{"formula": "TiNb₂Mo₃", "sg": "Cmm2, orthorhombic", "case": "(100) plane strained biaxially by +2.4%", "xc": "vdW-DF2", "volume [Å³/atom]": 18.1}
{"formula": "Hf₄TeSe₃", "sg": "I4mm, tetragonal", "xc": "HSE06+D3(BJ)", "volume [Å³/atom]": 19.8}
{"formula": "MgZnO₂", "sg": "P4/nmm, tetragonal", "case": "(4,4) superlattice", "xc": "optB88-vdW", "volume [Å³/atom]": 9.9}
{"formula": "ScPdPtSn", "sg": "F4̄3m, cubic", "xc": "HSE06", "volume [Å³/atom]": 17.5}
{"formula": "Zn3S2Se", "sg": "Pmn21", "xc": "r2SCAN", "volume [Å³/atom]": 20.6}
{"formula": "Sn₅SSe₃Te", "sg": "R3m, rhombohedral", "case": "uniaxially strained by +0.75% along [0001]", "xc": "HSE06", "volume [Å³/atom]": 28.2}
{"formula": "NaCl-type magnesium telluride", "case": "(111) plane strained biaxially by +4.5%", "xc": "r2SCAN", "volume [Å³/atom]": 28.0, "experiment": "unstrained MgTe (P63mc): volume 33.00 Å³/atom (diffraction)"}
{"formula": "Ba₄CuPdO₆", "sg": "C2/m, monoclinic", "xc": "HSE06", "volume [Å³/atom]": 17.2}
{"formula": "BaMg₂O₃", "sg": "Immm, orthorhombic", "xc": "MS1", "volume [Å³/atom]": 13.3}
{"formula": "epsilon-dititanium nitride", "xc": "PET-OMAD-S (machine-learned potential)", "volume [Å³/atom]": 12.0, "experiment": "volume 12.37 Å³/atom (diffraction)"}
{"formula": "C15 TaV₂", "sg": "Fd3̄m, cubic", "case": "uniaxially strained by -2% along [110]", "xc": "mBEEF", "volume [Å³/atom]": 14.6, "experiment": "unstrained TaV2 (Fd-3m): volume 15.29 Å³/atom (diffraction)"}
{"formula": "CaWO4", "sg": "I41/a", "xc": "HSE06", "volume [Å³/atom]": 13.2, "experiment": "volume 13.03 Å³/atom (diffraction)"}
{"formula": "Hf₃CN₂", "sg": "P6̄2m, hexagonal", "xc": "r2SCAN", "volume [Å³/atom]": 12.3}
{"formula": "AlInSb2", "sg": "P-4m2", "xc": "PET-MAD-S 1.6+D3(BJ) (machine-learned potential)", "volume [Å³/atom]": 31.6}
{"formula": "Ta₂NbMo₂Rh", "sg": "I4/mmm, tetragonal", "xc": "PET-MAD-S 1.6 (machine-learned potential)", "volume [Å³/atom]": 16.5}
{"formula": "In₂Ga₄PAs₅", "sg": "Pmm2, orthorhombic", "xc": "PET-MAD-S 1.6 (machine-learned potential)", "volume [Å³/atom]": 24.1}